DFT results

According to DFT (PBEsol), cubic Sr5Mg3Ge4 [No. 215] has a volume of 30.3 Å³/atom.
According to r2SCAN+D3(BJ)-ATM, LuSc3O6 [R3] has a volume of 12.0 Å³/atom.
At the DFT (PBEsol) level, CdY2Ag [P4/mmm] shows a volume of 24.0 Å³/atom.
At the HSE03 level, tetragonal TaGeP [No. 129] shows a volume of 15.8 Å³/atom.
At the r2SCAN meta-GGA level, rhombohedral CsNdO2 [No. 166] (at 8 GPa) shows a volume of 18.4 Å³/atom. Measurements on CsNdO2 (P63/mmc) at ambient pressure find a volume of 20.03 Å³/atom (diffraction).
According to r2SCAN+D3(BJ), trigonal CsMgSbBr6 [No. 149] (at 6 GPa) has a volume of 30.2 Å³/atom.
According to DFT (PBEsol), tetragonal ordered ZnS0.5Se0.5 [No. 115] (+0.8% biaxial strain in the (001) plane) has a volume of 20.9 Å³/atom.
At the HSE06 hybrid DFT level, orthorhombic CoGe [No. 62] (-3% biaxial strain in the (010) plane) shows a volume of 12.5 Å³/atom.
At the MACE-MPA-0 (machine-learned potential) level, TiAg3S4 [P-43m] shows a volume of 28.2 Å³/atom.
According to HSE06 hybrid DFT, hexagonal diamond Si (+1% biaxial strain in the (11-20) plane) has a volume of 20.4 Å³/atom. As measured, unstrained Si (Fd-3m) has a volume of 20.02 Å³/atom (298 K, diffraction).
At the SevenNet-0+D3(BJ) (machine-learned potential) level, monoclinic MgZn3Si2O8 [No. 8] shows a volume of 9.0 Å³/atom.
According to r2SCAN+SOC, trigonal La3SeS2 [No. 164] has a volume of 26.5 Å³/atom.
At the r2SCAN meta-GGA level, orthorhombic K2PtS2 [No. 36] shows a volume of 24.9 Å³/atom. Measurements on K2PtS2 (Immm) find a volume of 23.82 Å³/atom (diffraction).
According to SCAN+rVV10, tetragonal FrRbK2OBr2 [No. 107] has a volume of 34.1 Å³/atom.
At the r2SCAN meta-GGA level, TiSi3C4 [P3m1] (at 2.5 GPa) shows a volume of 10.9 Å³/atom.
According to PET-OMAD-S (machine-learned potential), tetragonal Sc2PSe [No. 123] has a volume of 18.8 Å³/atom.
At the DFT-LDA level, rhombohedral RbGeH3 [No. 160] shows a volume of 15.6 Å³/atom.
At the SOGGA level, orthorhombic AgAu2PSe4 [No. 23] (at 1.5 GPa) shows a volume of 21.0 Å³/atom.
At the optB86b-vdW level, tetragonal CuGaZn [No. 129] shows a volume of 15.9 Å³/atom.
According to SevenNet-l3i5 (machine-learned potential), tetragonal Cs2TaOBrF4 [No. 107] has a volume of 28.5 Å³/atom.
According to DFT-LDA, orthorhombic In5Sn [No. 65] has a volume of 25.3 Å³/atom.
At the PBEsol+U level, rhombohedral CrSbF6 [No. 148] shows a volume of 13.2 Å³/atom.
At the DFT (PBEsol) level, orthorhombic MgZn2Se3 [No. 31] shows a volume of 23.6 Å³/atom.
At the HSE06 hybrid DFT level, rhombohedral NaBiS2 [No. 166] shows a volume of 23.9 Å³/atom.
According to DFT (PBEsol), orthorhombic GeS2 [No. 33] has a volume of 23.2 Å³/atom. Experiment gives GeS2 (I-42d) a volume of 22.88 Å³/atom (diffraction).
At the HISS level, tetragonal Pt3Ni2Au [No. 123] (at 7.5 GPa) (remark: doubtful) shows a volume of 14.0 Å³/atom.
At the HSE06 hybrid DFT level, monoclinic ordered Sc0.5Ga0.5N [No. 8] (-1% uniaxial strain along [010]) shows a volume of 12.4 Å³/atom.
According to SevenNet-0 (machine-learned potential), triclinic Y2In2Se3S3 [No. 1] has a volume of 26.4 Å³/atom.
At the SOGGA level, cubic NbCuCo4 [No. 216] shows a volume of 11.4 Å³/atom.
At the r2SCAN+D3(BJ) level, tetragonal Li2TlAsO4 [No. 121] shows a volume of 13.2 Å³/atom.
According to DFT (PBEsol), CaCd2GaAl [C2] has a volume of 21.7 Å³/atom.
At the r2SCAN+SOC level, orthorhombic Co2RhNi3Mg6 [No. 71] (-2% biaxial strain in the (001) plane) shows a volume of 13.3 Å³/atom.